DFT results

BeS [P4/nmm] by r²SCAN+D3(BJ) (remark: doubtful: two programs disagree under rev-vdW-DF2) -> calculated direct gap Eg,dir 3.754 eV
Tl3BiTe4 [I4/mmm] by PET-MAD-S 1.6 (machine-learned potential) -> ΔEf -0.30 eV/atom
yttrium scandium copper silicide (YSc₃Cu₄Si₄) [No. 12] by BEEF-vdW -> calculated band-gap energy 0.00 eV
calcium chromium manganese phosphide (CaCrMnP₂) [No. 119], +3% equibiaxial strain in (100) by vdW-DF2 -> total magnetic moment per atom 0.63 μB per atom
Hf2Si [I4/mcm], +1.2% biaxial strain in the (001) plane by BEEF-vdW (remark: without LO-TO splitting) -> highest Γ-point phonon frequency 341 1/cm
NaRa2O6Cl [Fm-3m] by hybrid DFT (HSE06) (remark: without LO-TO splitting) -> highest Γ-point phonon frequency 670 1/cm
BrFILa [No. 160] by LAK (remark: doubtful) -> direction-averaged hole mass mh (harmonic mean) 0.945 m_0
tungsten titanium carbide (WTi₂C₃) [No. 8] by DFT (PBEsol) -> ΔEf -0.20 eV/atom
AlBNP [No. 25], -2% equibiaxial strain in (010) by DFT (PBEsol) -> mean density of states in a window of roughly ±0.2 eV centred on EF 0.171 states/eV per atom, mean Fermi speed 8.413 10⁵ m/s, ⟨σ∥⟩ (tension positive) -3.236 GPa
intermetallic BaPt₄Cd [No. 216] by PET-MAD-S 1.6 (machine-learned potential) -> lowest zone-center optical phonon frequency (negative if imaginary) 63.20 1/cm
LiInSe2 [P-4m2] by PET-MAD-S 1.6 (machine-learned potential) (remark: without LO-TO splitting) -> highest Γ-point phonon frequency 344 1/cm
ordered Hf₀.₅Zr₀.₅O₂ [No. 115], 1/1 superlattice by DFT-LDA -> ε∞ (isotropic average) 5.391, directionally averaged long-wavelength refractive index 2.322, birefringence (ne − no) -0.101
barium gallium aluminum telluride (BaGaAlTe₄) [No. 125] by DFT (r2SCAN) -> volume per atom 35.9 Å3/atom
zincblende AsB, under +5.4% shear between [110] and [001] by PET-OMat-S+D3(BJ) (machine-learned potential) -> lattice thermal conductivity at room temperature, averaged over x, y and z 1075 W/(m K), isotropic average of the lattice thermal conductivity tensor at room temperature in the absence of isotopic disorder 1218 W/(m K); vs experiment: unstrained AsB (zincblende, F-43m): thermal conductivity 1260 W/(m K) (single crystal, 298 K, isotopically pure 10B, highest of many spots, time-domain thermoreflectance)
MgZnAsI [R-3m] by HSE06+D3 -> lowest zone-center optical phonon frequency (negative if imaginary) 29.75 1/cm
InGa5N3As3 [P3m1] by DFT (PBEsol) -> ΔEf -0.01 eV/atom
indium gallium aluminum arsenide (In₂Ga₂AlAs₅) [No. 44] by PET-OMAD-S+D3(BJ) (machine-learned potential) -> Debye temperature ΘD from the average sound velocity 276.2 K
TiMo2Ru [Immm], on the lattice of TiV2Ru by optB88-vdW -> mean density of states in a window of roughly ±0.2 eV centred on EF 0.634 states/eV per atom, mean Fermi speed 6.004 10⁵ m/s
Ba₂MnO₆Te [No. 225] by DFT (r2SCAN) (remark: not the ground state; doubtful: two programs disagree under PBEsol) -> mean distance to the closest neighbouring atom 2.160 Å, average distance from the Mn site to its 4 nearest neighbors 2.167 Å
cubic double perovskite AlNbO₆Sr₂, +0.5% equibiaxial strain in (110) by DFT (PBEsol) -> low-frequency dielectric constant 29.2; vs experiment: unstrained AlNbO6Sr2 (Fm-3m): static permittivity 19 (ceramic, at 8.3 GHz, sintered in oxygen)
ordered Cs₀.₅Rb₁.₅S [No. 115] by DFT-LDA -> ΔEf -1.14 eV/atom
calcium zinc nitride (CaZn₂N₂) [No. 164] by DFT (r2SCAN) -> calculated direct gap Eg,dir 1.133 eV; vs experiment: band gap 1.9 eV (crystalline CaZn2N2, powder, 300 K, optical absorption)
indium gallium aluminum arsenide (InGaAlAs₃) [No. 156] by GFN1-xTB (tight binding) -> volume per atom 23.8 Å3/atom
Al₃BP₃Sb [No. 156], pressurized to 6 GPa by DFT (r2SCAN) -> mean density of states in a window of roughly ±0.2 eV centred on EF 0.127 states/eV per atom